With MACE-MPA-0 (machine-learned potential), we obtain for monoclinic HfO2 [P21/c] an E − E_fluorite of -72.88 meV/atom.
Calculations on ZnBi2 [P-3m1] (+1.8% shear strain between [1-100] and [0001]) with OFR2 (remark: doubtful: the cells may differ in a second way, such as a distortion that only some of them made, so their differences needn't come from the stated change) yield a density of electronic states g(E) within roughly 0.2 eV on either side of the Fermi level of 0.405 states/eV per atom.
Calculations on CrMnAs2 [Pmn21, #31] (-0.5% biaxial strain parallel to (100)) with DFT-PBEsol yield a distance from chromium to the furthest atom in its first coordination sphere of 2.862 angstrom and a (100) out-of-plane strain of 0.530 %.
With DFT-PBEsol, we obtain for anti-CdCl2-type Cs2O (+3% (0001) biaxial strain, out-of-plane dimension fixed) a ΔE vs. the undeformed cell of 4.699 meV/atom and an average in-plane normal stress (+ tensile, − compressive) of 0.782 GPa.
With TM, we obtain for ZnTiN2 [I41/amd] a mean atomic volume of 9.8 Å³/atom.
With DFT-PBEsol, we obtain for ZnTe [P63mc, #186] (initial symmetry P63mc, configuration 1) a mean atomic volume of 27.9 Å³/atom. In the lab, ZnTe (F-43m) shows a volume of 28.22 Å³/atom (diffraction).
Calculations on Pb3MnBi2O9 [P-3m1, #164] (using the Ba3MnBi2O9 cell parameters) with HSEsol yield a calculated band gap of 0.00 eV.
Calculations on Cd2GeS4 [I-42m, #121] with DFT-r2SCAN yield an elastic stiffness constant C13 of 31.22 GPa, an elastic stiffness constant C33 of 43.62 GPa, an elastic stiffness constant C44 of 22.51 GPa, a Poisson's ratio (Hill) of 0.319, a longitudinal sound velocity v_l (polycrystalline) of 3.674 km/s and an isotropic aggregate V_S of 1.893 km/s.
Calculations on BaCoO2H [P4/mmm, #123] with PBEsol+SOC yield a density of electronic states g(E) within roughly 0.2 eV on either side of the Fermi level of 0.612 states/eV per atom, a largest atomic spin magnetic moment of 1.579 μ_B and a maximum absolute site-resolved orbital moment m_orb of 0.080 μ_B.
With evGW0@r²SCAN, we obtain for SrCaSn2O6 [P4/mmm, #123] (using the BaCaSn2O6 cell parameters) a calculated minimum direct band gap of 3.663 eV.
With DFT-r2SCAN, we obtain for R-phase NiTi [P-3, #147] (+1% biaxial strain parallel to (0001)) a density of electronic states g(E) within roughly 0.4 eV on either side of the Fermi level of 1.108 states/eV per atom, a ΔE vs. the undeformed cell of 1.446 meV/atom and an average in-plane normal stress (+ tensile, − compressive) of 1.615 GPa.
With r²SCAN+D3(BJ), we obtain for GeBi6Te10 [R-3m, #166] (-3.6% biaxial strain parallel to (0001)) a mean atomic volume of 32.7 Å³/atom.
With SevenNet-0 (machine-learned potential), we obtain for CaLaCo4As4 [P4/mmm, #123] an elastic stiffness constant C44 of 19.77 GPa, a Poisson's ratio (Hill) of 0.404, a longitudinal sound velocity v_l (polycrystalline) of 4.204 km/s, an isotropic aggregate V_S of 1.684 km/s and a Debye temperature from elastic constants of 220.8 K.
Calculations on KMnF3 [I4/mcm] with PET-OMat-S+D3(BJ) (machine-learned potential) (remark: not the ground state) yield a mean atomic volume of 15.0 Å³/atom. As measured, KMnF3 (Pm-3m) has a volume of 14.66 Å³/atom (190 K, diffraction).
Calculations on MoCo3Si5 [P3m1, #156] with DFT-r2SCAN yield a mean atomic volume of 13.1 Å³/atom.
Calculations on C16 Al2Cu (-2.4% biaxial strain parallel to (100)) with DFT-HSE06 (remark: doubtful) yield a ΔE vs. the undeformed cell of 13.12 meV/atom.
Calculations on CrRu3 [Pm-3m, #221] with MACE-MPA-0 (machine-learned potential) yield a formation energy from the elements of 0.10 eV per atom.
Calculations on Cu6SnGe [P4/mmm, #123] with r²SCAN+rVV10 yield a density of electronic states g(E) within roughly 0.2 eV on either side of the Fermi level of 0.287 states/eV per atom.
With MACE-MPA-0 (machine-learned potential), we obtain for Co6NiTa2V2 [P3m1, #156] (remark: without LO-TO splitting) a highest-frequency Γ mode without LO–TO splitting of 269 cm-1.
With DFT-r2SCAN, we obtain for MoFeIr2 [P4/mmm, #123] (uniaxial [001] strain of -2.4%) a unit-cell edge length a of 3.808 angstrom, a lattice constant c of 3.683 angstrom, a ρ of 16.67 g cm⁻³, an average nearest-neighbor distance of 2.649 angstrom, a shortest Mo nearest-neighbour distance of 2.649 angstrom and a distance from molybdenum to the furthest atom in its first coordination sphere of 2.693 angstrom.
Calculations on Pt4Te [P-421c] with PET-OMat-S (machine-learned potential) yield a lowest zone-center optical phonon frequency (negative if imaginary) of -25.80 cm-1.
With PET-OMat-S (machine-learned potential), we obtain for Cu5Al3 [P3m1, #156] a formation energy from the elements of -0.03 eV per atom.
Calculations on Ga2Al5P7 [R3m, #160] (uniaxial [11-20] strain of +2%) with DFT-HSE06 yield a calculated band gap of 2.09 eV.
With PET-OMat-S (machine-learned potential), we obtain for Mn2Hf2CSi2 [I4/mmm, #139] a lowest zone-center optical phonon frequency (negative if imaginary) of 93.79 cm-1.